DFT results

Bi2Cs3 in C2/c, #15 by MACE-MPA-0 (machine-learned potential) → cell volume per atom 53.5 Å^3/atom [experiment: volume = 50.91 Å³/atom (293 K, diffraction)]
ZrHf3Se8 in P-4m2, #115 by MACE-MPA-0 (machine-learned potential) → cell volume per atom 24.1 Å^3/atom
GeSb2Te4 in I-4m2 by DFT-r2SCAN → cell volume per atom 31.8 Å^3/atom
rhombohedral LaAlO3 in R-3c, +1.6% biaxial strain in the (0001) plane by PET-OMat-S (machine-learned potential) → cell volume per atom 11.4 Å^3/atom [experiment: unstrained LaAlO3 (R-3c): volume = 11.05 Å³/atom (diffraction)]
In3GaAs4 in Pm by MACE-MPA-0+D3(BJ) (machine-learned potential) → cell volume per atom 27.3 Å^3/atom
Bi3In5 in I4/mcm, #140, at 2 GPa by PET-OMat-S (machine-learned potential) → cell volume per atom 28.6 Å^3/atom
V2AsPO8 in I-4, #82 by DFT-PBEsol → cell volume per atom 17.6 Å^3/atom
Ti2SnPb3O9 in P4/mmm, #123 by DFT-r2SCAN → cell volume per atom 12.7 Å^3/atom
Fe5Co2MnNi2 in P4/mmm by DFT-PBEsol → cell volume per atom 10.9 Å^3/atom
Ti2TaNbSi4 in Pmm2, #25 by DFT-r2SCAN → cell volume per atom 15.1 Å^3/atom
SnTiBa2O6 in Amm2, #38 by SevenNet-l3i5+D3(BJ) (machine-learned potential) → cell volume per atom 13.8 Å^3/atom
wurtzite AlN in P63mc, -3% biaxial strain in the (11-20) plane by DFT-PBE → cell volume per atom 10.2 Å^3/atom [experiment: unstrained AlN (P63mc): volume = 10.43 Å³/atom (diffraction)]
SnSbCl in P3m1, #156, at 6 GPa by DFT (LDA) → cell volume per atom 25.1 Å^3/atom
Na4SSe in Amm2, #38 by r2SCAN+D3(BJ) → cell volume per atom 20.6 Å^3/atom
Ge5Si2C in P3m1, -1.5% uniaxial strain along [11-20] by MACE-MPA-0 (machine-learned potential) → cell volume per atom 19.7 Å^3/atom
double perovskite ReSr2LiO6 in Fm-3m, #225, +2% uniaxial strain along [111] by PET-MAD-S 1.6 (machine-learned potential) → cell volume per atom 12.2 Å^3/atom
CdY2S4 in I-42d, #122 by PET-OMAD-S (machine-learned potential) → cell volume per atom 23.5 Å^3/atom
NbCuO3 in R3c, #161 by DFT-PBEsol → cell volume per atom 10.9 Å^3/atom [experiment: NbCuO3 (C2/m): volume = 13.54 Å³/atom (diffraction)]
Sn3SiGe2 in Imm2, #44, +1% biaxial strain in the (001) plane by DFT (LDA) → cell volume per atom 27.0 Å^3/atom
LaCo2C2 in I4/mmm by DFT-PBE → cell volume per atom 12.3 Å^3/atom
ZnMgO2 in R-3m, #166, -3% biaxial strain in the (0001) plane by DFT-PBEsol → cell volume per atom 9.1 Å^3/atom
LiZn4PBi2 in P4/mmm, #123 by DFT-PBE → cell volume per atom 28.2 Å^3/atom
hexagonal close-packed magnesium by DFT-PBEsol → cell volume per atom 22.5 Å^3/atom [experiment: volume = 23.24 Å³/atom (diffraction)]
SnPbS2 in P4/mmm, #123 by MACE-MPA-0 (machine-learned potential) → cell volume per atom 26.2 Å^3/atom